Simulation summary

hexagonal-diamond Ge (space group P6<sub>3</sub>/mmc, No. 194) was studied in rev-vdW-DF2 (remark: without LO-TO splitting), where its highest optical phonon frequency at Γ equals 277 cm-1. As measured, it has a highest zone-centre phonon of 299 cm⁻¹ (4-layer polytype, powder, Raman).
Within rev-vdW-DF2, Cs<sub>2</sub>AlGaS<sub>4</sub> (space group C2, No. 5) (biaxially strained by +1.2% in the (001) plane) is found to have an effective mass of electrons of 0.36 m0.
Within SevenNet-l3i5 (machine-learned potential), In<sub>5</sub>Sn (space group R32, No. 155) (biaxially strained by -1% in the (0001) plane) (remark: doubtful: it relaxed to a cell whose proportions differ from the given one's by over 8%) is found to have a mean atomic volume of 27.5 Å^3/atom.
Within r2SCAN meta-GGA, Ta3VN4O4 (space group Cm) is found to have an effective mass of electrons of 1.17 m0.
Within PBE+D3, Mg<sub>3</sub>Hg<sub>5</sub>S<sub>7</sub>Se (space group P3m1, No. 156) (remark: doubtful: it includes the strain energy of another functional's geometry) is found to have a heat of formation of -0.66 eV atom⁻¹.
Within MACE-MPA-0 (machine-learned potential), Hf<sub>2</sub>Ta<sub>3</sub>O<sub>10</sub> (space group C2/m, No. 12) is found to have a minimum optical phonon frequency ω<sub>min</sub> at the Γ point (imaginary modes negative) of 65.16 cm-1.
ordered MoS<sub>0.5</sub>Se<sub>1.5</sub> (space group P3m1, No. 156) (uniaxially strained by +1.2% along [0001]) was studied in GFN1-xTB (tight binding) (remark: doubtful: it relaxed to a cell whose proportions differ from the given one's by over 8%), where its mean atomic volume equals 19.8 Å^3/atom.
Within DFT (PBEsol), BC8 Sn is found to have a mean atomic volume of 31.4 Å^3/atom. Measurements on Sn (I41/amd) find a volume of 27.06 Å³/atom (298 K, diffraction).
PtPb (space group P6<sub>3</sub>/mmc, No. 194) was studied in WC, where its N(E) within ~0.2 eV of E<sub>F</sub> equals 0.487 states/eV per atom and its avg. Fermi velocity v<sub>F</sub> equals 7.935 10⁵ m/s.
TiPtNi<sub>2</sub>Si<sub>4</sub> (space group Pm, No. 6) (uniaxially strained by -0.75% along [001]) was studied in DFT (PBEsol), where its N(E) within ~0.2 eV of E<sub>F</sub> equals 0.506 states/eV per atom, its E(ε) − E(0) equals 0.339 meV/atom and its longitudinal stress in uniaxial tension (+) or compression (−) equals -0.985 GPa.
Within DFT-LDA, 2H-GaP is found to have a mean atomic volume of 20.1 Å^3/atom. Experimentally, GaP (F-43m) has a volume of 20.24 Å³/atom (diffraction).
Zr<sub>2</sub>WMoN<sub>4</sub> (space group Cm, No. 8) was studied in WC, where its calculated band gap equals 0.00 eV.
WC-type TaN was studied in SevenNet-0 (machine-learned potential), where its mean atomic volume equals 10.9 Å^3/atom. When TaN (P-6m2) is measured, the volume is 10.78 Å³/atom (diffraction).
Within DFT (PBEsol), rock-salt VC (space group Fm-3m) is found to have a second-order elastic constant C<sub>44</sub> of 194.8 GPa, a ν (Hill average) of 0.222, a polycrystalline longitudinal elastic wave velocity v<sub>l</sub> of 10.30 km/s, a transverse sound velocity v<sub>t</sub> of the polycrystalline aggregate of 6.152 km/s and a Debye temperature from elastic wave velocities of 983.1 K. Experiment gives it a Poisson's ratio of 0.22 (298 K).
TiRuIrAl (space group P4mm) (+2.4% biaxial strain in the (110) plane) was studied in DFT (PBE), where its mean atomic volume equals 14.7 Å^3/atom.
Within DFT (PBEsol), alpha-Zr<sub>2</sub>N<sub>2</sub>S (biaxially strained by -1.2% in the (11-20) plane) is found to have a strain along the (11-20) plane normal of 1.072 %.
Within DFT (PBE), YAl<sub>2</sub>GaN<sub>4</sub> (space group Cmmm, No. 65) is found to have a maximum distance from N to its first-shell neighbors of 2.281 Å.
Within PBE+D3(BJ), WSSe (space group Pm) (-3.6% biaxial strain in the (001) plane, other dimensions held) is found to have a minimum optical phonon frequency ω<sub>min</sub> at the Γ point (imaginary modes negative) of 32.51 cm-1.
beta-Si3N4 (space group P63/m) (+0.5% biaxial strain in the (0001) plane) was studied in GFN1-xTB (tight binding), where its E(ε) − E(0) equals 0.725 meV/atom and its average in-plane stress (tensile positive) equals 2.040 GPa.
Hf2CSi (space group Pmmn) (at 6 GPa) was studied in DFT (PBE), where its N(E) within ~0.2 eV of E<sub>F</sub> equals 0.255 states/eV per atom.
Within optB88-vdW, bcc Mo is found to have a N(E<sub>F</sub>) of 0.619 states/eV per atom and an avg. Fermi velocity v<sub>F</sub> of 7.923 10⁵ m/s.
KBiTi<sub>2</sub>O<sub>6</sub> (space group Pmm2, No. 25) was studied in DFT (PBEsol), where its mean atomic volume equals 12.7 Å^3/atom.
Within PBE+D3(BJ), TaNbS<sub>2</sub>Se<sub>2</sub> (space group P3m1, No. 156) is found to have a heat of formation of -1.01 eV atom⁻¹.
ordered SnS<sub>1.5</sub>Se<sub>0.5</sub> (space group Imm2, No. 44) was studied in r2SCAN meta-GGA (remark: doubtful: it includes the strain energy of another functional's geometry), where its heat of formation equals -0.47 eV atom⁻¹.
SrZrSi<sub>2</sub> (space group Amm2, No. 38) was studied in DFT (PBEsol), where its a-axis length equals 3.770 Å, its lattice constant b equals 4.046 Å, its lattice constant c equals 11.48 Å, its density equals 4.457 g/cm3, its mean nearest-neighbour distance equals 2.664 Å and its shortest center-to-vertex distance in the Zr coordination polyhedron equals 2.796 Å.
Within DFT (PBEsol), InAlPSb (space group P3m1, No. 156) is found to have a VRH shear modulus G of 28.70 GPa, a Hill-averaged Young's modulus of 74.03 GPa, a second-order elastic constant C<sub>11</sub> of 100.5 GPa, a second-order elastic constant C<sub>12</sub> of 41.83 GPa, a second-order elastic constant C<sub>13</sub> of 30.52 GPa and a second-order elastic constant C<sub>33</sub> of 121.7 GPa.
Within SevenNet-l3i5+D3(BJ) (machine-learned potential), tetragonal PbTiO<sub>3</sub> (space group P4mm, No. 99) is found to have a mean atomic volume of 12.9 Å^3/atom. When it is measured, the volume is 12.63 Å³/atom (diffraction).
half-Heusler LuNiBi (space group F-43m, No. 216) was studied in DFT (PBE), where its density equals 11.11 g/cm3, its mean nearest-neighbour distance equals 2.780 Å, its a-axis length equals 6.420 Å and its mean Lu-site bond distance (CN = 4) equals 2.780 Å. Experiment gives it a = 6.335 Å (polycrystal, powder X-ray diffraction).
Within r2SCAN+D3(BJ), Hf<sub>2</sub>ZrTiO<sub>8</sub> (space group R3m, No. 160) is found to have a calculated band gap of 2.35 eV.
Ga<sub>2</sub>MnSi (space group Fm-3m, No. 225) (constrained to the Ni<sub>2</sub>MnSi lattice) was studied in DFT-LDA, where its N(E) within ~0.2 eV of E<sub>F</sub> equals 0.836 states/eV per atom, its avg. Fermi velocity v<sub>F</sub> equals 4.050 10⁵ m/s and its maximum local spin moment equals 0.000 μ_B.
TaNb<sub>3</sub>As<sub>2</sub>P<sub>2</sub> (space group Cm, No. 8) was studied in PET-OMAD-S (machine-learned potential), where its mean atomic volume equals 16.4 Å^3/atom.
ZrNi (space group P4/nmm, No. 129) (at 7.5 GPa) was studied in EAM (force field) (remark: doubtful: it relaxed to a cell whose proportions differ from the given one's by over 8%), where its mean atomic volume equals 15.1 Å^3/atom. Experimentally, ZrNi (Cmcm) at ambient pressure has a volume of 16.65 Å³/atom (diffraction).